Formula	Symmetry	System	expt.	Theory	Remark	Result
trigonal AuCuSn₂	P3m1	indium at the tin position (site 1 of 6), 5.56% In	-	PBE	-	average DOS within approximately ±0.4 eV of the Fermi level 0.336 states/eV per atom
fluorite-type cobalt disilicide	Fm-3m	-	a = 5.367 Å (CaF2 type (C1), X-ray diffraction), density 4.94 g/cm³ (fluorite, pycnometry)	PBE	-	lattice parameter a 5.359 Å; D_calc 4.968 g/cm3; mean NN distance 2.320 Å; avg. distance from Si to its 4 NNs 2.320 Å
Cs2SBr3I3	R3m	-	-	PBEsol	doubtful	static ε_r 13
hexagonal indium monotelluride	P-6m2	2D sheet, 1 layer	-	PBE+D3	-	valence band maximum below the vacuum level 5.5 eV
hexagonal Cs₂Mg₂Br₃I₃	P-6m2	copper at the magnesium position, 1 in 6	-	PBEsol	-	substitutional energy 3.5 eV
orthorhombic Ni₂GeSi	Pmc2₁	-	-	optB88-vdW	-	average DOS within approximately ±0.2 eV of the Fermi level 0.282 states/eV per atom
aluminum arsenide	-	(110) slab, 6.0 Å film	AlAs (F-43m): ionisation energy 6 eV	PBE+D3	-	valence band maximum below the vacuum level 5.3 eV
PbSnS2	R-3m	(10-10) surface, 4.8 Å film	-	LDA	-	electron affinity χ 4.3 eV
BiSb3Te6	Cm	neutral Bi-on-Te antisite (next to 2 Sb), 30-atom cell, from the pure elements	-	PBE+D3(BJ)	-	defect formation energy 0.1 eV
wurtzite copper(I) hydride	-	-	-	HSE06	-	theoretical width of the largest electronic gap close to E_F 1.599 eV; theoretical HOMO-LUMO energy gap ΔE_HL 1.599 eV
rhombohedral stannic oxide	R32	-	SnO2 (P42/mnm): volume 11.92 Å³/atom (diffraction)	rigid-ion Morse (force field)	-	cell volume per atom 29 A^3/atom
MnP₂GeSe₆	-	2D sheet	-	PBEsol	-	largest local magnetic moment (spin contribution) 4.048 Bohr magnetons
monoclinic La₂SeO₆	C2/c	-	-	PBE+D3	-	m_e* 0.71 mₑ
gamma-TaNO	-	-	band gap 2.03 eV (powder, optical)	vdW-DF-cx	-	theoretical band gap 2.2 eV
TiNiSi	F-43m	(110) surface, 9.8 Å film	-	PBEsol	-	surface energy per unit area 2.6 J m-2
lithium iron arsenide	-	(100)-oriented slab, about 8 Å thick	-	PBEsol	-	work function 4.2 eV
Ag5Hg	P3m1	-	-	PET-OMat-S (machine-learned potential)	-	formation energy from the elements 0.0 eV per atom
Fe2CoNi2	I4mm	Al substituting for Fe (next to 8 Fe and 4 Ni), 25% Al	-	PBEsol	-	largest local magnetic moment (spin contribution) 2.288 Bohr magnetons
trigonal Cu₂GaAlO₄	P-3m1	lead at the gallium position, 1 in 4	-	MACE-MPA-0+D3(BJ) (machine-learned potential)	-	substitutional energy 4.6 eV
2H-molybdenum ditelluride	-	-	MoTe2 (P21/m): formation enthalpy -84 kJ/mol (powder, 298.15 K, quoted from O'Hare and Hope)	LDA	-	formation energy from the elements -0.3 eV per atom
orthorhombic MnCoPdNi	Pmm2	(110) slab, 8.6 Å film	-	AM05	-	average DOS within approximately ±0.2 eV of the Fermi level 0.992 states/eV per atom; spin polarization near E_F -50.94 %; largest local magnetic moment (spin contribution) 3.775 Bohr magnetons
monoclinic Mg₃Zn₂O₅	C2/m	(100) slab, 8.7 Å film	-	PBE	-	valence band maximum below the vacuum level 4.2 eV
rhombohedral CoPd	R-3m	-	CoPd (alloy, Fm-3m): saturation moment per atom 1.165 μB (magnetic induction)	PBEsol	-	total magnetic moment per atom 1.1 μB per atom
hexagonal WAs	P6₃mc	(10-10) slab, 7.9 Å film	-	r2SCAN+rVV10	-	theoretical band gap 0.0 eV